{"formula": "SrAl2SnO6", "sg": "P-3m1", "xc": "LDA", "remark": "doubtful: it includes the strain energy of another functional's geometry", "enthalpy of formation [eV/atom]": -2.67}
{"formula": "ordered Sn₀.₂₅Si₀.₇₅O₂", "sg": "Pmmm", "case": "(001)-plane biaxial strain: +1%", "xc": "CHGNet 0.3.0 (machine-learned potential)", "strain energy per atom [meV per atom]": 3.979, "⟨σ_∥⟩ (tension positive) [GPa]": 6.718}
{"formula": "NaLiTaNbO₆", "sg": "R3", "case": "(101̄0)-plane biaxial strain: -1%", "xc": "PBE", "c-axis length [Å]": 13.79, "density ρ [g/cm³]": 5.760, "average nearest-neighbor distance [Å]": 1.974, "distance from tantalum to the closest atom in its first coordination shell [Å]": 1.909, "maximum first-shell bond length around tantalum [Å]": 2.123, "strain component in the direction normal to (101̄0) [%]": 0.635}
{"formula": "Ca₂TiSnO₆", "sg": "Pmm2", "xc": "PBE", "remark": "doubtful", "effective mass of electrons [m0]": 1.31}
{"formula": "Au₂In₃Sn", "sg": "R3m", "xc": "PBEsol", "unit-cell parameter a [Å]": 4.639, "c-axis length [Å]": 22.85, "density ρ [g/cm³]": 10.03, "average nearest-neighbor distance [Å]": 2.832}
{"formula": "ZrGe₂SiO₈", "sg": "C2", "xc": "PBEsol", "calculated bandgap [eV]": 4.29}
{"formula": "LuAuSn", "sg": "F4̄3m", "xc": "SevenNet-0 (machine-learned potential)", "volume per atom [Å³ per atom]": 24.6, "experiment": "volume = 23.58 Å³/atom (diffraction)"}
{"formula": "NaCl-type stannous sulfide", "xc": "LDA+SOC", "volume per atom [Å³ per atom]": 23.1, "experiment": "volume = 24.39 Å³/atom (diffraction)"}
{"formula": "WPt₃", "sg": "I4/mmm", "case": "(001)-plane biaxial strain: -1.5%", "xc": "PBE", "remark": "without LO-TO splitting", "highest optical phonon frequency at Γ [cm-1]": 191}
{"formula": "Cu2CdSnO4", "sg": "P-3m1", "xc": "r2SCAN", "DOS near E_F (about ±0.2 eV) [states/eV per atom]": 0.329, "electron spin polarization in an energy window around E_F [%]": -67.98, "maximum atom-resolved spin moment [μ_B]": 0.198}
{"formula": "InCuH2O2", "sg": "P-4m2", "xc": "MACE-MPA-0 (machine-learned potential)", "enthalpy of formation [eV/atom]": -0.63}
{"formula": "ordered ReS₁.₅Se₀.₅", "case": "2D sheet, in the unit cell of W₂S₃Se", "xc": "PBE", "DOS near E_F (about ±0.2 eV) [states/eV per atom]": 0.349}
{"formula": "HfTiV₂Si₄", "sg": "Pm", "xc": "LDA", "remark": "doubtful: it includes the strain energy of another functional's geometry", "enthalpy of formation [eV/atom]": -0.59}
{"formula": "Zr₄AgCu", "sg": "C2/m", "xc": "r2SCAN", "unit-cell parameter a [Å]": 11.96, "cell parameter along the b axis [Å]": 3.249, "c-axis length [Å]": 6.528, "density ρ [g/cm³]": 7.297, "average nearest-neighbor distance [Å]": 2.911, "lattice angle β of the conventional cell [°]": 105.7}
{"formula": "TiCrSb2", "sg": "P-3m1", "xc": "PBE", "net magnetization [Bohr magnetons per atom]": 0.49}
{"formula": "MgZnSe2", "sg": "R-3m", "xc": "PET-MAD-S 1.6 (machine-learned potential)", "volume per atom [Å³ per atom]": 19.7}